Simulation summary

- Ba3MgTa2O9 (barium magnesium tantalate) (P-3m1): r2SCAN+rVV10 cell volume per atom 13.6 Å3/atom [measured: volume = 13.65 Å³/atom (diffraction)]
- NiLaO3 (R-3c): PBEsol density 7.46 g/cc, density of states at the Fermi energy 0.38 per eV per atom [measured: density = 7.219 g/cm³ (rhombohedral)]
- Mg3BaGe2 (P4/nmm): r²SCAN density 3.92 g/cc, E_hull (compound itself excluded from the hull) 11 meV/atom, cohesive energy 2.98 eV per atom, density of states at the Fermi energy 0.03 per eV per atom
- VCu3Te2S2 (Cmm2), temperature: 300: Boltzmann equation in PET-OMat, on a structure that the potential relaxed and DFT didn't Tr(κL)/3 at 300 K (BTE, ML interatomic potential) 6.88 W m-1 K-1, lattice thermal conductivity along the most conductive direction at 300 K from the Boltzmann transport equation with a machine-learned potential 7.37 W m-1 K-1, lattice thermal conductivity along the least conductive direction at 300 K (BTE, machine-learned potential) 6.25 W m-1 K-1, κL anisotropy (max/min) at 300 K from the phonon BTE with an ML potential 1.18, κL,avg (300 K, isotopically pure, BTE, MLIP) 7.03 W m-1 K-1, average phonon linewidth-to-frequency ratio at 300 K from the Boltzmann transport equation with a machine-learned interatomic potential 1.7 %
- LiBeAs (P4/nmm), temperature: 300: r²SCAN LTC in the direction of easiest heat flow at 300 K from the phonon Boltzmann equation at the r2SCAN level 10.47 W m-1 K-1, directionally averaged lattice thermal conductivity κl at 300 K for a monoisotopic composition (Peierls–Boltzmann equation, r2SCAN) 8.58 W m-1 K-1, relative weight of four-phonon processes in the scattering of heat-conducting phonons at 300 K (r2SCAN Boltzmann transport) 10 %, κ-weighted median phonon MFP (r2SCAN, BTE, 300 K) 19.0 nm, r2SCAN phonon thermal conductivity in the a direction at 300 K from Boltzmann transport theory 10.47 W m-1 K-1, κL along b at 300 K (r2SCAN, phonon BTE) 10.47 W m-1 K-1
- SnIrTh (P-62m): r²SCAN E_f -0.97 eV per atom
- Nb2SiB2 (P4/mbm): PBEsol density 6.91 g/cc, density of states at the Fermi energy 0.71 per eV per atom
- Ga2Zn4CaGe2 (P4/mmm): r²SCAN density 6.08 g/cc, E_hull (compound itself excluded from the hull) 137 meV/atom, cohesive energy 2.50 eV per atom, density of states at the Fermi energy 0.30 per eV per atom
- GaScO3 (R3m): r²SCAN static dielectric constant 17.0
- MgCa2N2 (Cmc21): r2SCAN+rVV10 calculated VBM–CBM gap 2.01 eV
- KLuS2 (potassium lutetium sulfide) (R-3m): r2SCAN, of the electrons alone birefringence magnitude 0.257, refr. index 2.138
- orthorhombic bismuth metasilicate (Cmc21): r²SCAN r2SCAN high-frequency relative permittivity 4.55
- AlMg (P4/nmm): PBEsol density 2.22 g/cc, density of states at the Fermi energy 0.37 per eV per atom
- CrMoF6 (R-3): r2SCAN+U density 4.23 g/cc, E_hull (compound itself excluded from the hull) -6 meV/atom
- Hg2SeBr2 (I-4m2): r2SCAN+D4 E_f -0.40 eV per atom
- GaInZn3S5 (R3m): r2SCAN+rVV10, from the elastic constants longitudinal elastic wave velocity of the polycrystalline aggregate 4.81 km/s, polycrystalline transverse sound velocity 2.39 km/s, ΘD (elastic) 292 K